Q: What does PET-OMat-S (machine-learned potential) give for Ta₂NbGe₃ (P-3m1)?
A: The volume is 18.3 Å^3/atom.

Q: What does DFT (PBEsol) give for In (R-3m)?
A: The volume is 25.6 Å^3/atom.
As measured, In (I4/mmm) has a volume of 26.02 Å³/atom (diffraction).

Q: What does DFT (PBEsol) give for Rb12IClBr10 (C2/m) (at 1.5 GPa)?
A: The volume is 31.7 Å^3/atom.

Q: What does PET-OMAD-S (machine-learned potential) give for PtNiTe₂ (R3m)?
A: The volume is 20.9 Å^3/atom.